Calculated properties

| Crystal | Symmetry | System | Functional | Remark | Result | expt. |
|---|---|---|---|---|---|---|
| MgCd4O5 | R3m | - | PBE | - | cell volume per atom 16.1 Å^3/atom | - |
| ordered WS₀.₅Se₁.₅ | P3m1 | under uniaxial strain of -0.5% in the [11̄00] direction | r2SCAN | - | orientationally averaged effective hole mass (harmonic average) 0.745 m_0 | - |
| HgCu7S6Te2 | P3m1 | - | SevenNet-0 (machine-learned potential) | - | bulk modulus B_0 72 GPa | - |
| V₂CN | P3̄m1 | opposite spins on successive (101̄0) layers | PBEsol | - | cell volume per atom 8.7 Å^3/atom | - |
| ordered Cd₀.₂₅Zn₀.₇₅O | Amm2 | - | LDA | doubtful: it includes the strain energy of another functional's geometry | heat of formation -1.50 eV atom⁻¹ | - |
| ZrSiO₄ | Cmmm | - | r2SCAN | without LO-TO splitting | top zone-centre optical mode 857 1/cm | ZrSiO4 (zircon, tetragonal, I41/amd): highest zone-centre phonon 1008 cm⁻¹ (Raman spectroscopy) |
| CuAsH₄ | Cmmm | lattice fixed to that of CuSbH₄ | rev-vdW-DF2 | - | DOS at the Fermi level 0.158 states/eV per atom | - |
| SrNdNiO4 | Cmcm | - | PBE+U | - | heat of formation -2.63 eV atom⁻¹ | - |
| ordered Sr₀.₅Ca₀.₅O | P6̄m2 | - | LDA | - | cell volume per atom 14.5 Å^3/atom | - |
| ordered ZnS₀.₅Se₀.₅ | P4̄m2 | - | PBEsol | - | E − E(P3m1) -5.89 meV per atom | - |
| Zn3Mg3N4 | P2/m | - | PBEsol | doubtful: it includes the strain energy of another functional's geometry | heat of formation -0.38 eV atom⁻¹ | - |
| InI₃O₉ | P6₃ | - | HSE06@PBE | - | calculated energy gap 4.78 eV | - |
| Li2TaNbO6 | R3 | +0.75% biaxial strain in the (10-10) plane | PBEsol | - | lattice parameter c 14.29 angstrom; calculated density 5.693 g/cc; ⟨d_NN⟩ 1.948 angstrom; min. Ta–1NN distance 1.907 angstrom; maximum distance from Ta to its first-shell neighbors 2.100 angstrom; out-of-plane strain ε_⊥ for the (101̄0) orientation -0.447 % | - |
| PtNiSi | F4̄3m | pressure: 10 GPa | PBEsol | - | lowest zone-centre optic mode frequency (negative when imaginary) 217.6 1/cm | - |
| HfSiC₂ | P3m1 | - | HSE06@PBE | - | calculated smallest direct gap 1.668 eV | - |
| ordered Ga₀.₂₅Al₀.₇₅As | P3̄m1 | -3.6% equibiaxial strain in (112̄0) | LDA | - | density of states within about 0.2 eV of the Fermi energy 0.284 states/eV per atom | - |
| ordered Hf₀.₅Zr₀.₅O₂ | Pc | - | PBE0@PBE | - | calculated smallest direct gap 6.967 eV | - |
| SnReS₃Se | P3m1 | under biaxial strain of +1.5% in the (0001) plane, other dimensions fixed | PBE+D3(BJ) | - | density of states within about 0.4 eV of the Fermi energy 0.394 states/eV per atom; elastic strain energy 5.924 meV per atom; average in-plane stress (σ_xx + σ_yy)/2 (tensile > 0) 3.057 GPa | - |
| NbAs | I4₁md | - | PET-OMAD-S (machine-learned potential) | - | C44 76.39 GPa | - |
| ordered Sn₀.₅Ge₀.₅SSe | - | two-dimensional (2D) nanosheet | HSE06@PBE | - | electron affinity 5.51 eV | - |
| GdNi₅ | P6/mmm | under uniaxial strain of -3% in the [112̄0] direction | MACE-MPA-0 (machine-learned potential) | - | cell volume per atom 13.6 Å^3/atom | unstrained GdNi5 (P6/mmm): volume 13.79 Å³/atom (diffraction) |
| Co₆CuAl | P4/mmm | - | PBEsol | - | net magnetic moment μ 1.12 μB per atom | - |
| ε-CoSi | - | +1% equibiaxial strain in (001) | r2SCAN | - | cell volume per atom 10.7 Å^3/atom | - |
| TaSiC2 | P3m1 | - | r2SCAN | - | density of states within about 0.4 eV of the Fermi energy 0.286 states/eV per atom | - |
| wurtzite MgS | - | - | PBEsol | - | electron effective mass m* 0.25 m_0 | - |
| Al₃Te₄ | Fd3̄m | - | PBE | - | heat of formation -0.32 eV atom⁻¹ | - |
| CsTlPtCl₃Br₃ | R3m | - | PET-MAD-S 1.6 (machine-learned potential) | - | lowest zone-centre optic mode frequency (negative when imaginary) 15.04 1/cm | - |
| WSeS | P6̄m2 | under uniaxial strain of -2.25% in the [112̄0] direction | PBE+D3(BJ) | doubtful | electron effective mass m* 0.54 m_0 | - |
| Sn2Cu | I4/mmm | - | PBEsol | - | density of states within about 0.2 eV of the Fermi energy 0.417 states/eV per atom | - |
| ThRu₂Ge₂ | I4/mmm | - | PBEsol | without LO-TO splitting | top zone-centre optical mode 290 1/cm | - |
| Sc4GaN5 | C2/m | - | PBEsol | - | lowest zone-centre optic mode frequency (negative when imaginary) 115.4 1/cm | - |
| Zr₂MnCoSe₂ | R3m | -3% equibiaxial strain in (0001) | PBE | doubtful | density of states within about 0.2 eV of the Fermi energy 0.044 states/eV per atom | - |